First-principles data

CdGaON (Pca21) | HSE06 | calculated energy gap: 1.6 eV
ordered GaSb0.25As0.75 (P-43m) | r2SCAN+rVV10 | calculated energy gap: 0.5 eV [measured: GaSb0.25As0.75 (alloy, F-43m): band gap = 1.08 eV (film, 300 K, photoemission)]
CdIn2GeN4 (I-42m) | QSGW | calculated energy gap: 1.8 eV
thallium indium sulfide TlInS2 (R-3m) | HSE06 | calculated energy gap: 1.3 eV [measured: TlInS2 (monoclinic layered, C2/c): band gap = 2.23 eV (300 K, optical measurements)]